{"compound": "Ta2NbWC4", "space_group": "P4mm", "method": "PBEsol", "remark": "without LO-TO splitting", "highest zone-center phonon frequency [cm⁻¹]": 692}
{"compound": "CaY6Se8", "space_group": "Fm-3m", "system": "neutral interstitial boron atom (B_i), 60-atom supercell, referenced to the pure elements", "method": "HSE06", "remark": "doubtful: it includes the strain energy of another functional's geometry", "formation energy [eV]": 2.13}
{"compound": "CoPtNi3", "space_group": "I4mm", "system": "neutral Co-on-Ni antisite (next to 4 Co and 8 Ni), 25-atom cell, from the pure elements", "method": "PET-OMat-S (machine-learned potential)", "formation energy [eV]": -0.07}
{"compound": "Cd3B2O6", "space_group": "P-1", "system": "neutral vacant boron site (Va_B) (site 1 of 2), 44-atom host supercell", "method": "DD-r2SCANH", "computed widest gap near the Fermi level [eV]": 4.181, "computed gap between filled and empty levels [eV]": 4.181, "net spin moment of the cell [μB]": 1, "largest spin moment on one atom [μB]": 0.420}
{"compound": "Cd2Zn3S3Se2", "space_group": "Cm", "system": "neutral S vacancy (next to 4 Zn), 30-atom cell, from the pure elements", "method": "PET-MAD-S 1.6 (machine-learned potential)", "formation energy [eV]": 4.11}
{"compound": "TiAg", "system": "thin film exposing the (101) face, approximately 14 Å thick, with Cd on the outermost Ag sites", "method": "HSE06", "density of states within about 0.2 eV of the Fermi level [states/eV per atom]": 0.369}
{"compound": "Mo6GaSi", "space_group": "Pm-3", "system": "arsenic substitutional on silicon (As_Si), sublattice concentration 1/4", "method": "r²SCAN", "density of states within about 0.4 eV of the Fermi level [states/eV per atom]": 0.456}
{"compound": "Mg2Tl", "space_group": "P-62m", "system": "(10-10) surface, 21.1 Å film", "method": "rVV10+SOC", "density of states within about 0.2 eV of the Fermi level [states/eV per atom]": 0.392}
{"compound": "EuCu3Mn4O12", "space_group": "Im-3", "system": "Cr substituting for Mn, 1 in 8", "method": "PBEsol", "remark": "not the ground state", "lattice constant a [Å]": 7.190, "mean distance from the doped site to its 6 nearest neighbours [Å]": 1.919, "change in volume per atom [%]": 0.156}
{"compound": "KMg2Cd2As3", "space_group": "R-3m", "system": "neutral vacant arsenic site (Va_As) (4-fold site), 32-atom supercell, referenced to the pure elements", "method": "HSE06", "remark": "doubtful: it includes the strain energy of another functional's geometry", "formation energy [eV]": 2.44}
{"compound": "TiVW4N6", "space_group": "Pm", "method": "r²SCAN", "lattice constant a [Å]": 5.685, "lattice constant b [Å]": 2.802, "lattice constant c [Å]": 7.516}
{"compound": "Co2PdAl3", "space_group": "P4/mmm", "system": "(110)-oriented surface, film thickness 5.9 Å", "method": "r2SCAN+rVV10", "work function [eV]": 4.93}
{"compound": "Sn5Se6", "space_group": "C2/m", "method": "HSE06", "formation energy [eV per atom]": -0.36}
{"compound": "FeCoPt2", "space_group": "I4/mmm", "system": "(100)-oriented surface, film thickness 3.8 Å", "method": "HSE06", "remark": "doubtful: it includes the strain energy of another functional's geometry", "surface energy [J/m²]": 2.27}
{"compound": "FeNi4", "space_group": "I4/m", "method": "AM05", "net magnetic moment [μB per atom]": 1.02, "measured": "Fe0.2Ni0.8 (alloy, Fm-3m): saturation moment per atom 1.06 μB (magnetization below 5 K)"}
{"compound": "Sr2RhAgN", "space_group": "P4/mmm", "method": "HSE06", "volume [Å³ per atom]": 22.4}